DFT results

| compound | symmetry | theory | result | measured |
|---|---|---|---|---|
| BaLaCdTaO6 | Cm | DFT-r2SCAN | energy of formation -3.0 eV per atom | - |
| calcium orthovanadate | R-3m, No. 166 | DFT-HSE06 | computed least direct gap 5.28 eV; computed band gap with spin-orbit coupling 5.04 eV | Ca3V2O8 (R3c): optical gap = 3.5 eV (fundamental absorption boundary, optical absorption) |
| Os₄TaTi₅ | P4/mmm, No. 123 | DFT-r2SCAN | mean Bader basin volume (Ti) 9.1 Å³; mean Bader basin volume (Ta) 21.8 Å³; mean Bader basin volume (Os) 21.1 Å³ | - |
| manganese thiogallate | Pm, No. 6 | DFT-r2SCAN | largest spin moment within a sphere 4.14 μB | - |
| AlGe₃Sr₂ | Fmmm, No. 69 | DFT-r2SCAN | states at the Fermi level per eV per atom of its element (Sr 4d) 0.39; states at the Fermi level per eV per atom of its element (Al 3p) 0.31; states at the Fermi level per eV per atom of its element (Ge 4s) 0.12; states at the Fermi level per eV per atom of its element (Ge 4p) 0.32 | - |
| Ca₅PuTe₆ | C2/m, No. 12 | r²SCAN+rVV10 | resistivity times mean free path along worst axis 117 ×10⁻¹⁶ Ω m²; spin polarisation of current 27 % | - |
| CsH₃O₆P₂ | P-1, No. 2 | DFT-r2SCAN | shear modulus 9.3 GPa; Young's modulus 24.3 GPa; Poisson ratio 0.30; density 2.84 g/cm³; hydrostatic bulk modulus 19.6 GPa; universal anisotropy index 1.5 | - |
| Dy(IO₃)₃·2H₂O | P-1, No. 2 | r²SCAN+rVV10 | volume 12 Å³ per atom | volume = 13.26 Å³/atom (293 K, diffraction) |
| AuBi₂Sn | P4/nmm, No. 129 | r²SCAN+rVV10 | interband ε2 (3 eV) 12; interband ε2 (5 eV) 4.5 | - |
| Y2Ni7Zn3 | P2/m | DFT-r2SCAN | colour CIELAB (L*) 83; colour CIELAB (a*) -2; colour CIELAB (b*) 5; colour CIELAB (C*) 5 | - |
| Cl₆I₂PaTl₃ | C2/m, No. 12 | r²SCAN+rVV10 | electrons per atom (filled shells, Tl 6s) 2.0; band centre from the valence band top (filled shells, Tl 6s) -4.20 eV; electrons per atom (filled shells, Tl 6p) 0.8; electrons per atom (filled shells, Pa 6d) 2.5; electrons per atom (filled shells, Pa 5f) 1.6; band centre from the valence band top (filled shells, Pa 5f) -3.12 eV | - |
| C₁₂H₈O₂S | P2₁, No. 4 | r²SCAN+rVV10 | electrons per atom (filled shells, C 2p) 2.7; band centre from the valence band top (filled shells, C 2p) -4.69 eV; electrons per atom (filled shells, H 1s) 0.7; band centre from the valence band top (filled shells, H 1s) -5.79 eV; electrons per atom (filled shells, O 2p) 4.4; band centre from the valence band top (filled shells, O 2p) -3.90 eV | - |
| ordered LaZn₂Ge₀.₅Si₁.₅ | P-4m2, No. 115 | DFT-r2SCAN | bulk modulus 84 GPa | - |
| C₂H₅CdN₃O₅S | P-1, No. 2 | r²SCAN+rVV10 | distance to the next valence band 0.03 eV | - |
| InMgNaO₁₂S₃ | R3c, No. 161 | DFT-r2SCAN | electrons per atom (filled shells, In 5s) 0.5; band centre from the valence band top (filled shells, In 5s) -7.70 eV; electrons per atom (filled shells, In 5p) 0.8; band centre from the valence band top (filled shells, In 5p) -6.18 eV; electrons per atom (filled shells, S 3p) 1.2; band centre from the valence band top (filled shells, S 3p) -6.19 eV | - |
| GeMnV₆ | Pm-3, No. 200 | DFT-r2SCAN | shear modulus 102 GPa; Young's modulus 254 GPa; Poisson ratio 0.25; density 6.87 g/cm³; hydrostatic bulk modulus 166 GPa; universal anisotropy index 0.04 | - |